With PET-OMat-S (machine-learned potential), we obtain for 15R-SiC (R3m) (-0.5% biaxial strain in the (0001) plane) a volume of 10.4 Å³/atom. In the lab, unstrained SiC (P3m1) shows a volume of 10.35 Å³/atom (diffraction). With rVV10, we obtain for SbNiSe<sub>3</sub> (C2/m) (at 4.5 gigapascals) a volume of 21.9 Å³/atom. Calculations on SrCdF4 (R-3m) (at 4 GPa) with PBEsol yield a volume of 13.9 Å³/atom. Calculations on B1 lead sulfide (uniaxially strained by +1.5% along [001]) with PBE yield a volume of 27.7 Å³/atom. Measurements on unstrained PbS (Fm-3m) find a volume of 26.06 Å³/atom (250 K, diffraction). Calculations on Sr<sub>2</sub>ZrSnO<sub>6</sub> (Amm2) (at 2 gigapascals) with CHGNet 0.3.0 (machine-learned potential) yield a volume of 14.2 Å³/atom. Calculations on ordered Ge<sub>0.6</sub>Si<sub>0.4</sub> (R3m) (-1.5% isotropic strain within the (100) plane) with GFN1-xTB (tight binding) yield a volume of 22.9 Å³/atom. Calculations on SnCuPF (P4/mmm) with PBE yield a volume of 17.9 Å³/atom. With r2SCAN, we obtain for Ag<sub>6</sub>InSn (P4/mmm) (-4.5% isotropic strain within the (001) plane) a volume of 18.0 Å³/atom. Calculations on HfWCSi (R3m) (-1.6% biaxial strain in the (0001) plane) with r2SCAN yield a volume of 14.0 Å³/atom. With PBEsol, we obtain for CdZn<sub>6</sub>Se<sub>3</sub>Te<sub>4</sub> (R3m) (+2% isotropic strain within the (0001) plane) a volume of 27.0 Å³/atom. Calculations on TaNbCN (P3m1) (-1.2% biaxial strain in the (11-20) plane) with PET-OMat-S (machine-learned potential) yield a volume of 13.8 Å³/atom. Calculations on GaSb (gallium antimonide) (R-3m) with LAK yield a volume of 31.1 Å³/atom. Calculations on In<sub>2</sub>GaP<sub>3</sub> (P3m1) (uniaxially strained by +1.5% along [0001]) with PBEsol yield a volume of 23.8 Å³/atom. Calculations on ScInO2Se (P2/m) (at 15 GPa) with PET-OMAD-S (machine-learned potential) yield a volume of 14.5 Å³/atom. Calculations on ordered PdGe<sub>0.5</sub>Si<sub>0.5</sub> (P2<sub>1</sub>/m) (uniaxially strained by +2.25% along [010]) with PBE yield a volume of 15.9 Å³/atom. With GFN1-xTB (tight binding), we obtain for Si<sub>2</sub>CGe (P3m1) (-1% isotropic strain within the (10-10) plane) a volume of 16.4 Å³/atom.